Computed values

At the HSE06 level, K2Os2O9 (C2/c) shows a computed smallest direct gap of 2.95 eV. According to r2SCAN, orthorhombic Ti4WGe5Sb5(100) (Fmmm) has a surface energy γ of 0.74 J m⁻². According to r2SCAN+rVV10, orthorhombic CaSn2Bi (Cmcm) has a volume per atom of 28.7 Å³/atom. At the r2SCAN level, BaLuHO2 (P3221) shows a formation energy from the elements of -2.68 eV/atom. At the r2SCAN level, triclinic Y23Al8RhO48 (P1) shows a volume per atom of 13.0 Å³/atom. According to r2SCAN+rVV10, tetragonal LiMg3IrPtGa2(112) (P-4m2) has a workfunction of 4.12 eV. At the r2SCAN level, hexagonal ErNi4Ir (P6/mmm) (remark: 4f moments left out; the magnetic order is undecided) shows a magnetic moment per atom of 0.00 μB per atom. At the r2SCAN+rVV10 level, orthorhombic AgTaF8 (Pbcn) shows a volume per atom of 12.9 Å³/atom. According to r2SCAN, tetragonal Nb5B2HSe(001) (I4/mcm) (another termination) has a surface energy γ of 1.47 J m⁻². According to r2SCAN, V4Mn3Cu (Pmma) (remark: the magnetic order is undecided) has a magnetic moment per atom of 0.00 μB per atom. At the r2SCAN level, triclinic Gd7Ti5O20 (P1) shows a formation energy from the elements of -3.58 eV/atom. According to r2SCAN, BaPd2Pt6HgSi8 (P1) has a formation energy from the elements of -0.68 eV/atom. At the r2SCAN level, Nd2MgSiO6 (R-3) (remark: 4f levels left out) shows a computed E_gap of 4.86 eV. According to an optimally tuned hybrid with spin-orbit coupling, monoclinic AcWO4Cl (P2_1/c) has a computed E_gap of 6.74 eV. According to r2SCAN+rVV10, tetragonal Zn3Ga2Ge3As8 (P-4) has a hydrogenic donor binding energy of 9.6 meV, a donor Bohr radius of 51.1 Å and a static permittivity ε_s in the screened Coulomb potential of a point charge of 14.6. At the HSE06 level, LiBaScS3 (Cmcm) shows a computed smallest direct gap of 2.65 eV. At the HSE06 level, rhombohedral SrIn2Se2 (R-3m) shows a computed E_gap of 1.02 eV. At the r2SCAN level, orthorhombic CaPd2O5 (Cmcm) shows a crystal density of 5.95 g/cc, a formation energy with respect to competing phases of 79 meV per atom and a cohesive energy E_c of 4.23 eV/atom. According to r2SCAN, triclinic Li2Mg5Ga4Te12 (P1) has a crystal density of 4.12 g/cc, a formation energy with respect to competing phases of 48 meV per atom and a cohesive energy E_c of 2.95 eV/atom. According to r2SCAN, hexagonal Pa2AlC(10-10) (P6_3/mmc) has a surface energy γ of 1.15 J m⁻². According to r2SCAN, triclinic ordered Cs0.75Na2.25BO3 (P1) has a computed E_gap of 3.32 eV. At the r2SCAN level, orthorhombic ordered LiY7Sn0.5Si7.5 (Pmm2) shows a crystal density of 4.31 g/cc, a formation energy with respect to competing phases of 28 meV per atom, a cohesive energy E_c of 5.00 eV/atom and a D(E_F) of 0.46 per eV per atom. According to PBEsol, at the ground state's structure, orthorhombic Sr2Si5N8 (Pmn2_1) has an estimated depth of the Ce³⁺ 5d level below the conduction band edge of 1.29 eV. According to HSE06, rhombohedral GaAlO3 (R-3) has a computed smallest direct gap of 6.17 eV. In experiments on GaAlO3 (alloy, R-3c), the band gap is 6.45 eV (film, XPS energy-loss onset). According to r2SCAN, orthorhombic Li2Ni2B (Immm) has an elongation of the Wulff shape of 1.09, an equilibrium morphology flatness of 1.51, a percentage of total facet area from the dominant form in the equilibrium morphology of 30 %, a weighted surface energy of the Wulff shape of 1.40 J m⁻², a formation energy E_f of 5 nm NPs of -0.028 eV/atom and a particle sphericity from the Wulff construction of 0.92. At the r2SCAN+rVV10 level, TeSe3 (P3121) shows a hydrogenic acceptor binding energy of 26.0 meV, an acceptor Bohr radius of 15.9 Å, a hydrogenic donor binding energy of 8.5 meV, a donor Bohr radius of 51.3 Å and a static permittivity ε_s in the screened Coulomb potential of a point charge of 16.5. At the HSE06 level, RbCu2VSeS3 (Ama2) shows a computed smallest direct gap of 2.12 eV and a computed SOC-corrected band gap of 2.00 eV. According to r2SCAN, cubic TaFeGe (F-43m) has a volume per atom of 15.8 Å³/atom. According to r2SCAN, the (114) surface of Mg8TiHg5Zn2 (Pmm2) (remark: on the second side of (114), with the saddle 0.05 eV below the gas) has a DFT-r2SCAN reaction barrier for H2 dissociation starting from the free molecule and clean surface of 0 eV. At the r2SCAN level, tetragonal V3WRe5Al(110) (I4/mmm) shows a surface energy γ of 3.82 J m⁻². At the r2SCAN level, orthorhombic Mn2FeGa2Al(010) (Cmmm) shows a hydrogen adsorption energy calculated with the r²SCAN functional of 0.01 eV. According to r2SCAN+rVV10, trigonal B2AsP (P3m1) has a volume per atom of 12.6 Å³/atom.